When Fe5CuSe6 [R-3] is calculated with PBE, the ρ<sub>calc</sub> is 7.069 g cm⁻³, the ⟨d<sub>NN</sub>⟩ is 2.463 Å, the lattice parameter a is 6.588 Å, the c-axis length is 15.31 Å and the mean distance d<sub>avg</sub> of the 8 nearest atoms from the Fe site is 2.531 Å.
When alpha-gallium orthoarsenate is calculated with PBEsol, the formation energy per atom is -1.54 eV atom⁻¹. Measurements on it find a formation enthalpy of -240.6 kcal/mol (298 K).
We ran PBEsol on Ca<sub>2</sub>Hg<sub>3</sub>Ge [R-3m] (+3% strain applied along the [11-20] axis) and found that its density of states N(E) averaged over approximately E<sub>F</sub> ± 0.2 eV is 0.479 states/eV per atom, its strain-induced change in total energy is 3.420 meV per atom and its stress along the uniaxial loading direction (positive for tension) is 1.437 GPa.
We ran PBEsol0 on In<sub>6</sub>Te<sub>7</sub> [P2<sub>1</sub>/m] (remark: doubtful: the step to a band edge, which was taken from another method's bands, may not hold here) and found that its calculated band-gap energy is 0.70 eV.
We ran MACE-MPA-0+D3(BJ) (machine-learned potential) on GeSn<sub>3</sub>S<sub>5</sub>Se<sub>3</sub> [Pm] and found that its Hill-averaged shear modulus G<sub>H</sub> is 20.77 GPa, its Hill-averaged Young's modulus is 51.95 GPa and its Poisson's ratio (Voigt–Reuss–Hill average) is 0.251.
We ran LDA on CuAu-type InGaP<sub>2</sub> and found that its volume is 22.2 Å3/atom.
When LaYSc2O6 [Cm] (+2.25% uniaxial strain along [100]) is calculated with r2SCAN, the lattice parameter a is 13.77 Å, the b is 3.497 Å, the c-axis length is 6.357 Å, the ρ<sub>calc</sub> is 5.089 g cm⁻³, the ⟨d<sub>NN</sub>⟩ is 2.104 Å and the smallest first-neighbour distance of yttrium is 2.224 Å.
When In<sub>8</sub>N<sub>7</sub>Sb [Cm] is calculated with SevenNet-l3i5 (machine-learned potential), the formation energy per atom is 0.18 eV atom⁻¹.
When TaAg [Cmmm] is calculated with PBE, the volume is 17.9 Å3/atom.
When Nb<sub>4</sub>InC<sub>3</sub> [P6<sub>3</sub>/mmc] (-0.8% strain applied along the [0001] axis) is calculated with PBEsol, the volume is 13.1 Å3/atom.
We ran TPSS on ScSn<sub>2</sub>TaO<sub>6</sub> [Amm2] and found that its volume is 13.9 Å3/atom.
When CuS (copper monosulfide) [P4<sub>2</sub>/mmc] (+3% strain applied along the [110] axis) is calculated with PBE+D4, the volume is 17.7 Å3/atom. As measured, unstrained CuS (P63/mmc) has a volume of 17.01 Å³/atom (diffraction).